First-principles data

Within r2SCAN meta-GGA, Fe2CoPt3 (space group Cmmm) (remark: metallic, and in good metals electrons carry most of the heat) is found to have a Pugh's ratio B/G of 2.48, a longitudinal wave velocity of 4.70 km/s, a shear sound velocity of 2.41 km/s, a mean acoustic wave velocity of 2.70 km/s, a θ_Debye of 336 K and a minimum lattice thermal conductivity κ_min of 0.92 W/(m K).
Within r2SCAN meta-GGA, ordered Ba0.8Ca0.2ZrO3 (space group No. 65) is found to have an energy separation ΔE to the next valence band of 0.00 eV.
C26H24Cl2CoN8O10S2 (space group No. 2) was studied in r2SCAN+rVV10, where its average partial charge on cobalt by Bader partitioning equals 1.39 e, its average partial charge on carbon by Bader partitioning equals 0.27 e, its average partial charge on oxygen by Bader partitioning equals -1.08 e, its average partial charge on nitrogen by Bader partitioning equals -1.02 e, its average partial charge on hydrogen by Bader partitioning equals 0.14 e and its average partial charge on sulfur by Bader partitioning equals 0.40 e.
Sc6Ru2Al (space group No. 71) was studied in r2SCAN meta-GGA, where its worst-axis ρ0λ equals 39.4 ×10⁻¹⁶ Ω m².
La4YTe7 (space group No. 8) was studied in r2SCAN+rVV10, where its volumetric mass density equals 6.01 g/cc.
UNiGe (space group No. 62) was studied in r2SCAN meta-GGA, where its elastic stiffness C11 equals 121 GPa, its elastic stiffness C12 equals 51.7 GPa, its elastic stiffness C13 equals 66.7 GPa, its elastic stiffness C22 equals 196 GPa, its elastic stiffness C23 equals 76.1 GPa and its elastic stiffness C33 equals 160 GPa.
Within r2SCAN meta-GGA, TiCoCuIn (space group No. 216) is found to have a d ln μ/d ln V of the magnetic moment μ of 1.29 and a bulk modulus under hydrostatic loading of 137 GPa.
Within r2SCAN+rVV10, Ba2Hf3S8 (space group No. 12) is found to have an energy above the ground-state hull of 54 meV atom⁻¹, an atomization energy per atom of 5.81 eV atom⁻¹, a volumetric mass density of 5.07 g/cc and a formation energy per atom including spin-orbit coupling of -2.025 eV atom⁻¹.
Mg2In3Bi2 (space group No. 12) was studied in r2SCAN+rVV10, where its In 5s projected DOS at the Fermi level (states/eV per In atom) equals 0.11, its In 5p projected DOS at the Fermi level (states/eV per In atom) equals 0.29, its Bi 6s projected DOS at the Fermi level (states/eV per Bi atom) equals 0.040 and its Bi 6p projected DOS at the Fermi level (states/eV per Bi atom) equals 0.37.
Within r2SCAN+rVV10, TlCaLaCl6 (space group No. 163) is found to have a m* of holes parallel to the (001) plane of 1.0 m0 and a hole effective mass along [001] of 0.99 m0.
Cu7Zn5 (space group No. 8) was studied in r2SCAN meta-GGA, where its D(EF) equals 0.27 per eV per atom.
Within r2SCAN + spin-orbit coupling, SrGa2Te4 (space group No. 66) is found to have a r2SCAN+SOC band gap of 0.52 eV. In experiments on SrGa2Te4 (I4/mcm), the band gap is 0.93 eV (powder, 295 K, diffuse reflectance).
La5MgGa4 (space group No. 123) was studied in r2SCAN meta-GGA, where its width of the hyperbolic frequency range equals 0.00 eV and its average interband ε₂ between 800 and 2500 nm equals 45.
C2H6CsF2Ga (space group No. 15) was studied in r2SCAN+rVV10, where its me* equals 0.56 m0.
YMg3P3 (space group P63/mmc) was studied in r2SCAN meta-GGA, where its m* of holes parallel to the (001) plane equals 2.0 m0 and its hole effective mass along [001] equals 0.30 m0.
Within r2SCAN meta-GGA, MgPdCu4 (space group No. 216) is found to have an unscreened plasma energy of the conduction electrons of 6.16 eV, a negative of the ratio of the real to the imaginary part of the permittivity at 633 nm of 0.49, a solar absorptance of an opaque sample of 29 %, a visible transmittance T_vis at a film thickness of 10 nm of 24 % and an average interband ε₂ between 800 and 2500 nm of 43.